crystal & space group & case & theory & remark & V/N [Å3/atom] & lab value \\
\hline
KScTe$_{2}$ (potassium scandium telluride) & P6$_{3}$/mmc & - & HSE06 hybrid DFT & - & 32.6 & - \\
Al$_{2}$TaNbO$_{8}$ (aluminum tantalum niobium oxide) & Pnc2 & under an applied pressure of 12 GPa & PET-MAD-S 1.6 (machine-learned potential) & - & 9.6 & - \\
MgGeZnSe$_{3}$ & P3m1 & - & DFT (PBEsol) & - & 20.1 & - \\
GeBr4 & I-42m & - & MACE-MPA-0+D3(BJ) (machine-learned potential) & - & 35.7 & GeBr4 (P21/c): volume = 34.68 Å³/atom (93 K, diffraction) \\
Ba$_{3}$SSe$_{2}$ & P-3m1 & - & r2SCAN meta-GGA & - & 35.4 & - \\
AsH$_{4}$Br & P4/nmm & - & HSE06+D3 & - & 13.9 & - \\
CFN & Imm2 & at 3 GPa & r2SCAN+D3(BJ) & - & 12.9 & - \\
Al$_{2}$Ti$_{2}$O$_{7}$ (aluminum titanium oxide) & C2/c & - & rigid-ion Morse (force field) & - & 12.0 & - \\
SbS & P-3m1 & (0001) in-plane biaxial strain of -1% & r2SCAN+D3(BJ) & - & 25.5 & - \\
Cs$_{2}$MgBr$_{2}$Cl$_{2}$ & I4/mmm & - & r2SCAN meta-GGA & - & 33.7 & - \\
Zr$_{5}$TaSi$_{4}$ (zirconium tantalum silicide) & P4/m & (001) in-plane biaxial strain of +1.2% & DFT (PBEsol) & - & 17.9 & - \\
cubic TiS$_{2}$ & - & (110) in-plane biaxial strain of +2% & r2SCAN-L & - & 20.1 & unstrained TiS2 (C2/m): volume = 39.12 Å³/atom (diffraction) \\
In$_{4}$Al$_{3}$N$_{2}$As$_{5}$ & R3m & - & DFT (PBEsol) & - & 21.9 & - \\
Ti$_{2}$RuNi$_{2}$Si$_{5}$ (titanium ruthenium nickel silicide) & P4mm & - & r2SCAN meta-GGA & - & 12.7 & - \\
Zr$_{6}$AlCrO$_{2}$ (zirconium aluminum chromium oxide) & Amm2 & under an applied pressure of 4 GPa & DFT (PBEsol) & - & 16.0 & - \\
Ti$_{2}$P (titanium phosphide) & Pnma & - & MS0 & - & 14.8 & Ti2P (P-62m): volume = 14.75 Å³/atom (diffraction) \\
W3Mo2Ru3 & Pm & at 5 GPa & r2SCAN meta-GGA & - & 14.9 & - \\
ZrVS$_{2}$ (zirconium vanadium sulfide) & Pmma & - & DFT (PBEsol) & - & 15.1 & - \\
HgAt & Fm-3m & - & PET-MAD-S 1.6 (machine-learned potential) & - & 36.0 & - \\
LaCoIr & Imma & - & MACE-MPA-0 (machine-learned potential) & - & 18.0 & - \\
SnHgS$_{2}$ (tin mercury sulfide) & P-3m1 & - & r2SCAN meta-GGA & - & 26.7 & - \\
C$_{8}$H$_{6}$Br$_{4}$ & P-1 & under an applied pressure of 2 GPa & HSE06+D3 & - & 13.3 & C8H6Br4 (P-1) at ambient pressure: volume = 14.70 Å³/atom (100 K, diffraction) \\
MoAgPt & Cmmm & - & EAM (force field) & doubtful: it relaxed to a cell whose proportions differ from the given one's by over 8% & 16.0 & - \\
Fe2CoNi & P4/mmm & -1.5% biaxial strain in the (110) plane & MACE-MPA-0 (machine-learned potential) & - & 11.5 & - \\